AgInSe2 (space group R-3m); r²SCAN+D4; atomic volume 22.3 Å³ per atom [lab value: AgInSe2 (I-42d): volume 27.00 Å³/atom (diffraction)]
Ba2NiGe (space group R3m); DFT-r2SCAN (remark: doubtful); electron mean free path at 300 K 7.193 nm
C54 TiSi2 (space group Fddd), +1.6% biaxial strain in the (100) plane; DFT-PBEsol; room-temperature resistivity 12.1 μΩ-cm [lab value: unstrained TiSi2 (Fddd): resistivity 16.9 μΩ cm (295 K)]
MgRh2B2 (space group I4/mmm); DFT-PBEsol; electronic DOS in a window of about ±0.2 eV centered on the Fermi energy 0.141 states/eV per atom; polycrystalline shear modulus in the Voigt-Reuss-Hill approximation 94.44 GPa; Young's modulus (Voigt–Reuss–Hill average) 246.1 GPa; C11 324.9 GPa; C12 197.4 GPa; C13 144.2 GPa
FeCo2PdN (space group P4/mmm); PBEsol+DMFT; long-time d-shell moment in the paramagnet (maximum over sites) 2.517 Bohr magnetons; largest instantaneous d-electron local moment 2.761 Bohr magnetons
Zr2VAl3 (space group R-3m), +1.2% uniaxial strain along [0001]; DFT (LDA); magnetic moment per atom 0.00 μB per atom
ScZr3C (space group Pm-3m); DFT-HSE06; Hill-averaged Poisson ratio 0.275; longitudinal acoustic velocity (polycrystalline average) 6.195 km/s; polycrystalline transverse sound velocity 3.450 km/s; Debye temperature ΘD from the average sound velocity 422.6 K
La3CuSnSe7 (space group P63), -1.5% uniaxial strain along [11-20]; DFT-r2SCAN; lowest zone-center optical phonon frequency (negative if imaginary) 36.47 cm^-1
Ac4Se3SCl4 (space group P-43m); DFT-PBEsol (remark: doubtful); hole effective mass (harmonic mean over directions) 1.050 m0
Rh2ZnGe (space group P4/mmm); DFT (LDA); atomic volume 13.2 Å³ per atom
BaLa2Ga3 (space group P4/mmm), on the lattice of CaLa2Ga3; DFT-HSE06; electronic DOS in a window of about ±0.2 eV centered on the Fermi energy 0.503 states/eV per atom
KRbCdFCl3 (space group Imm2); DFT-PBEsol; electron effective mass m* 0.46 m0
Cd2PbZnSTe3 (space group Amm2), on the lattice of Cd2HgZnSTe3; mTASK; electronic DOS in a window of about ±0.2 eV centered on the Fermi energy 0.170 states/eV per atom
δ-NiIn (space group Pm-3m); PET-OMAD-S (machine-learned potential); atomic volume 14.9 Å³ per atom
Pd2CuIn (space group P4/mmm); r²SCAN-L (remark: doubtful: it includes the strain energy of another functional's geometry); formation energy -0.39 eV atom⁻¹
YPt5As (space group P4/mmm); DFT (LDA); electronic DOS in a window of about ±0.2 eV centered on the Fermi energy 0.281 states/eV per atom
w-BN (space group P63mc); DFT (LDA) (remark: without LO-TO splitting); highest Γ-point phonon frequency 1134 cm^-1 [lab value: BN (hexagonal, P63/mmc): highest zone-centre phonon 1370 cm⁻¹ (Lorentz oscillator parameters from literature infrared data)]
CuAg4In3 (space group P-6m2); DFT-PBEsol (remark: doubtful); electronic DOS in a window of about ±0.2 eV centered on the Fermi energy 0.372 states/eV per atom
ScRu2Ga (space group Fm-3m); DFT-PBEsol; room-temperature resistivity 32.4 μΩ-cm
CaSnTe2 (space group P4/mmm); PET-OMAD-S (machine-learned potential); atomic volume 31.3 Å³ per atom
AuCu6Si (space group P-6m2); PET-MAD-S 1.6 (machine-learned potential); formation energy -0.02 eV atom⁻¹
SrZrCu2 (space group P4/mmm); DFT-r2SCAN; electronic DOS in a window of about ±0.2 eV centered on the Fermi energy 0.827 states/eV per atom; Fermi velocity averaged over the Fermi surface 3.422 10⁵ m/s; unscreened plasma energy averaged over polarisation directions 4.040 eV; Drude ħω_p (ab-plane component) 4.621 eV; Drude plasma energy ħω_p along the c axis 2.503 eV; bulk resistivity × MFP, directional mean 13.52 10⁻¹⁶ Ω m²
Ba4H4IBr3 (space group I4mm); DFT-HSE06; computed band gap Eg 4.08 eV
Cd2Hg4STe5 (space group P3m1), +1.5% uniaxial strain along [1-100], other dimensions held; Stillinger-Weber (force field) (remark: without LO-TO splitting); highest Γ-point phonon frequency 304 cm^-1
NaLaSn2O6 (space group R3); DFT-r2SCAN (remark: doubtful); atomic volume 12.8 Å³ per atom
LiVPtZn (space group F-43m); MVS; computed band gap Eg 0.17 eV
RhClBr2 (space group C2/m); HSE06+D3; avg. distance from Br to its 2 NNs 2.466 angstrom
SrPb4 (space group I4/mmm); PET-MAD-S 1.6 (machine-learned potential); C11 31.66 GPa; C12 32.88 GPa; C13 29.19 GPa; C33 63.13 GPa; C44 1.76 GPa
Ti2Ag2NiCuZn2 (space group P-4m2); DFT-HSE06; atomic volume 14.6 Å³ per atom
ScGaAl2N4 (space group P-42m); DFT-PBEsol; long-wavelength index of refraction (isotropic average) 2.389; Δn (ne − no) 0.015
CeAu2Al (space group Fm-3m); DFT-PBEsol (remark: without LO-TO splitting); highest Γ-point phonon frequency 173 cm^-1
TaCo2B2 (space group I4/mmm), -1.5% biaxial strain in the (110) plane; DFT-r2SCAN; εzz (z normal to the (110) plane) 0.800 %